DFT results

- hexagonal hafnium tantalum boride HfTaB4 [P6/mmm]: DFT (PBEsol) E_f -0.91 eV/atom
- hexagonal niobium copper boride NbCuB [P-62m]: HSE06 hybrid DFT (remark: doubtful: it includes the strain energy of another functional's geometry) E_f -0.23 eV/atom
- monoclinic lanthanum yttrium chloride La5YCl6 [Cm]: DFT-LDA (remark: doubtful: it includes the strain energy of another functional's geometry) E_f -1.58 eV/atom
- triclinic indium gallium aluminum oxide In5GaAl2O12 [P1]: r2SCAN meta-GGA E_f -2.20 eV/atom
- tetragonal intermetallic Sc2Au4ZnGa [P4/mmm]: MS0 (remark: doubtful: it includes the strain energy of another functional's geometry) E_f -0.73 eV/atom
- hexagonal intermetallic TiAuZn [P63/mmc]: HSE06 hybrid DFT (remark: doubtful: it includes the strain energy of another functional's geometry) E_f -0.33 eV/atom
- tetragonal yttrium iron silicide YFeSi [P4/nmm]: DFT-LDA (remark: doubtful: it includes the strain energy of another functional's geometry) E_f -0.68 eV/atom
- orthorhombic tantalum molybdenum silicide TaMoSi2 [Pmm2]: r²SCAN+rVV10 E_f -0.23 eV/atom
- LaMnBiO6 [P312]: r2SCAN meta-GGA (remark: not the ground state) E_f -2.12 eV/atom
- tetragonal molybdenum tantalum oxide MoTaO4 [P-421m]: r2SCAN meta-GGA E_f -2.47 eV/atom
- V4CuGa [Cmmm]: HSE06 hybrid DFT E_f -0.01 eV/atom
- orthorhombic europium palladium platinum germanide Eu2PdPtGe6 [Amm2]: r2SCAN meta-GGA E_f -0.65 eV/atom
- BeAg2GeO4 [I-4]: r2SCAN meta-GGA E_f -1.48 eV/atom
- gamma-Nb4N3 [I4/mmm]: r2SCAN meta-GGA E_f -1.14 eV/atom
- Ta5Rh [P4/mmm]: optB86b-vdW E_f -0.19 eV/atom
- hexagonal intermetallic ScPt2Zn3 [P6/mmm]: r2SCAN meta-GGA E_f -0.73 eV/atom
- tetragonal silver tungsten sulfide [I-42m]: DFT-LDA E_f -0.43 eV/atom
- tetragonal hafnium tantalum molybdenum carbide Hf2TaMoC4 [I4/mmm]: rMS-RPBEl (remark: doubtful: it includes the strain energy of another functional's geometry) E_f -0.61 eV/atom
- trigonal magnesium beryllium zinc selenide MgBeZn4Se6 [P3m1]: PET-OMat-S (machine-learned potential) E_f -0.78 eV/atom
- Ba2ZnO3 [Immm]: MACE-MPA-0 (machine-learned potential) E_f -2.01 eV/atom
- TiRu2Ge [Fm-3m]: DFT-LDA E_f -0.73 eV/atom
- orthorhombic copper germanium sulfide [Imm2]: DFT (PBEsol) E_f -0.37 eV/atom [lab value: Cu2GeS3 (Cc): formation enthalpy -214 kJ/mol (by electromotive force measurements)]
- monoclinic intermetallic Rh3Pt6Zn2Cd [C2/m]: BLYP E_f -0.23 eV/atom
- monoclinic potassium indium iodide K2InI5 [C2]: r²SCAN+D4 E_f -1.35 eV/atom
- tetragonal hafnium niobium nitride HfNb2N [P4/nmm]: vdW-DF E_f -0.90 eV/atom
- tetragonal ordered MgS0.8Te0.2 [I-4]: r2SCAN meta-GGA E_f -1.52 eV/atom
- cubic LaOH [F-43m]: r2SCAN meta-GGA E_f -2.40 eV/atom
- monoclinic K3NaN4F2 [Cm]: DFT (PBEsol) E_f -1.13 eV/atom
- trigonal cesium potassium iodide CsK2I3 [P-3m1]: RPA@r²SCAN E_f -1.87 eV/atom
- tetragonal intermetallic CuInSn [P42/mmc]: r2SCAN meta-GGA E_f -0.01 eV/atom
- trigonal AsSeCl [P3m1]: rev-vdW-DF2 E_f -0.46 eV/atom
- triclinic HgZn4Te3S2 [P1]: r2SCAN meta-GGA E_f -0.60 eV/atom